Computed values

Boltzmann equation in PET-MAD, on a structure that the potential relaxed and DFT didn't gives ZnBe<sub>4</sub>Te<sub>5</sub> (R3m) (temperature: 300) a mean lattice thermal conductivity at 300 K by the Boltzmann equation in a learned potential of 24.03 W/(m K), a mean lattice thermal conductivity with one isotope of each element at 300 K by the Boltzmann equation in a learned potential of 29.65 W/(m K), a mean width of the phonons, as a share of their frequency, at 300 K by the Boltzmann equation in a learned potential of 0.50 %, a share of the lattice thermal conductivity that is tunnelling between modes at 300 K by the Boltzmann equation in a learned potential of 2.15 %, a share of the heat-carrying phonons' scattering that is by four-phonon collisions at 300 K by the Boltzmann equation in a learned potential of 11.3 % and a free path beyond which half of the heat is carried at 300 K by the Boltzmann equation in a learned potential of 95.2 nm.
Boltzmann equation in PET-MAD, on a structure that the potential relaxed and DFT didn't predicts that pyrite-type CdS2 (Pa-3) (temperature: 300) has a mean lattice thermal conductivity at 300 K by the Boltzmann equation in a learned potential of 2.97 W/(m K), a lattice thermal conductivity in its best direction at 300 K by the Boltzmann equation in a learned potential of 2.97 W/(m K), a lattice thermal conductivity in its worst direction at 300 K by the Boltzmann equation in a learned potential of 2.97 W/(m K), a ratio of the best direction's lattice thermal conductivity to the worst's at 300 K by the Boltzmann equation in a learned potential of 1.00, a mean lattice thermal conductivity with one isotope of each element at 300 K by the Boltzmann equation in a learned potential of 3.00 W/(m K) and a mean width of the phonons, as a share of their frequency, at 300 K by the Boltzmann equation in a learned potential of 3.74 %.
Boltzmann equation in PET-MAD, on a structure that the potential relaxed and DFT didn't gives GaAlO<sub>3</sub> (C2/m) (temperature: 300) a mean lattice thermal conductivity at 300 K by the Boltzmann equation in a learned potential of 24.78 W/(m K), a lattice thermal conductivity in its best direction at 300 K by the Boltzmann equation in a learned potential of 33.11 W/(m K), a lattice thermal conductivity in its worst direction at 300 K by the Boltzmann equation in a learned potential of 18.33 W/(m K), a ratio of the best direction's lattice thermal conductivity to the worst's at 300 K by the Boltzmann equation in a learned potential of 1.81, a mean lattice thermal conductivity with one isotope of each element at 300 K by the Boltzmann equation in a learned potential of 25.14 W/(m K) and a mean width of the phonons, as a share of their frequency, at 300 K by the Boltzmann equation in a learned potential of 0.95 %.
Boltzmann equation in PET-OMat, on a structure that the potential relaxed and DFT didn't predicts that Cu<sub>3</sub>WO<sub>6</sub> (Pa-3) (temperature: 300) has a mean lattice thermal conductivity at 300 K by the Boltzmann equation in a learned potential of 1.48 W/(m K), a lattice thermal conductivity in its best direction at 300 K by the Boltzmann equation in a learned potential of 1.48 W/(m K), a lattice thermal conductivity in its worst direction at 300 K by the Boltzmann equation in a learned potential of 1.48 W/(m K), a ratio of the best direction's lattice thermal conductivity to the worst's at 300 K by the Boltzmann equation in a learned potential of 1.00, a mean lattice thermal conductivity with one isotope of each element at 300 K by the Boltzmann equation in a learned potential of 1.49 W/(m K) and a mean width of the phonons, as a share of their frequency, at 300 K by the Boltzmann equation in a learned potential of 5.70 %.
Boltzmann equation in PET-MAD, on a structure that the potential relaxed and DFT didn't predicts that CuGaGe2P4 (P-42m) (temperature: 300) has a mean lattice thermal conductivity at 300 K by the Boltzmann equation in a learned potential of 39.82 W/(m K), a lattice thermal conductivity in its best direction at 300 K by the Boltzmann equation in a learned potential of 40.46 W/(m K), a lattice thermal conductivity in its worst direction at 300 K by the Boltzmann equation in a learned potential of 38.56 W/(m K), a ratio of the best direction's lattice thermal conductivity to the worst's at 300 K by the Boltzmann equation in a learned potential of 1.05, a mean lattice thermal conductivity with one isotope of each element at 300 K by the Boltzmann equation in a learned potential of 42.25 W/(m K) and a mean width of the phonons, as a share of their frequency, at 300 K by the Boltzmann equation in a learned potential of 0.83 %.
Boltzmann equation in PET-MAD, on a structure that the potential relaxed and DFT didn't predicts that NaNi<sub>3</sub>CoO<sub>8</sub> (R-3m) (temperature: 300) has a mean lattice thermal conductivity at 300 K by the Boltzmann equation in a learned potential of 25.76 W/(m K), a lattice thermal conductivity in its best direction at 300 K by the Boltzmann equation in a learned potential of 27.36 W/(m K), a lattice thermal conductivity in its worst direction at 300 K by the Boltzmann equation in a learned potential of 22.57 W/(m K), a ratio of the best direction's lattice thermal conductivity to the worst's at 300 K by the Boltzmann equation in a learned potential of 1.21, a mean lattice thermal conductivity with one isotope of each element at 300 K by the Boltzmann equation in a learned potential of 26.35 W/(m K) and a mean width of the phonons, as a share of their frequency, at 300 K by the Boltzmann equation in a learned potential of 0.57 %.
Boltzmann equation in PET-MAD, on a structure that the potential relaxed and DFT didn't gives spinel ZnGa<sub>2</sub>O<sub>4</sub> (temperature: 300) a mean lattice thermal conductivity at 300 K by the Boltzmann equation in a learned potential of 20.84 W/(m K), a lattice thermal conductivity in its best direction at 300 K by the Boltzmann equation in a learned potential of 20.84 W/(m K), a lattice thermal conductivity in its worst direction at 300 K by the Boltzmann equation in a learned potential of 20.84 W/(m K), a ratio of the best direction's lattice thermal conductivity to the worst's at 300 K by the Boltzmann equation in a learned potential of 1.00, a mean lattice thermal conductivity with one isotope of each element at 300 K by the Boltzmann equation in a learned potential of 21.19 W/(m K) and a mean width of the phonons, as a share of their frequency, at 300 K by the Boltzmann equation in a learned potential of 1.61 %. When ZnGa2O4 (Fd-3m) is measured, the thermal conductivity is 22.9 W/(m K) (single crystal, 295 K, 2-omega method).
Boltzmann equation in PET-MAD, on a structure that the potential relaxed and DFT didn't predicts that RbSn<sub>3</sub>Sb<sub>3</sub> (Cmc2<sub>1</sub>) (temperature: 300) has a mean lattice thermal conductivity at 300 K by the Boltzmann equation in a learned potential of 0.78 W/(m K), a lattice thermal conductivity in its best direction at 300 K by the Boltzmann equation in a learned potential of 1.68 W/(m K), a lattice thermal conductivity in its worst direction at 300 K by the Boltzmann equation in a learned potential of 0.25 W/(m K), a ratio of the best direction's lattice thermal conductivity to the worst's at 300 K by the Boltzmann equation in a learned potential of 6.71, a mean lattice thermal conductivity with one isotope of each element at 300 K by the Boltzmann equation in a learned potential of 0.79 W/(m K) and a mean width of the phonons, as a share of their frequency, at 300 K by the Boltzmann equation in a learned potential of 1.89 %.